DFT results

r²SCAN predicts that Cd3Hg2Zn3S8 (P3m1) has a calculated minimum direct band gap of 0.983 eV.
GGA-PBEsol gives CoFe2 (P-3m1) (+1.2% biaxial strain parallel to (0001)) a calculated bandgap of 0.00 eV.
HSE gives AlTlCs2Cl6 (Fm-3m) (+1.5% biaxial strain parallel to (111)) a volume of 32.3 Å³/atom.
vdW-DF-C09 gives AlB2-type TaB2 (P6/mmm) a volume of 9.1 Å³/atom. Experiment gives it a volume of 8.90 Å³/atom (diffraction).
LDA predicts that Li2TiF6 (P42/mnm) has a calculated minimum direct band gap of 4.495 eV.
HSE06+D3(BJ) gives PdNSe2F6 (Cmmm) (remark: doubtful: it includes the strain energy of another functional's geometry) a formation energy per atom of -0.70 eV per atom.
GGA-PBEsol predicts that MgBa2SO6 (Fm-3m) has an electron band mass of 0.35 mₑ.
PET-OMat-S (machine-learned potential) predicts that Sr2NiCuP2 (P-6m2) has an elastic stiffness c44 of 38.42 GPa, a Hill-averaged Poisson ratio of 0.234, a polycrystalline longitudinal elastic wave velocity v_l of 5.139 km/s, a transverse acoustic velocity v_T in polycrystalline form of 3.030 km/s and an elastic Debye temperature θ_D of 365.0 K.
r²SCAN gives GaNbTiC (P-6m2) a formation energy per atom of -0.79 eV per atom.
HSE06+D3 gives C8H4N2Se2 (P21/c) (on the lattice of C8H4N2S2) (remark: doubtful) an electron band mass of 5.42 mₑ.
HSE gives Au2Zr (Cmmm) a density of states N(E) averaged over approximately E_F ± 0.4 eV of 0.471 states/eV per atom.
PBEsol+DMFT gives Al2Co3 (R-3m) (ε_[0001] = +1.6%, uniaxial) a calculated bandgap of 0.00 eV.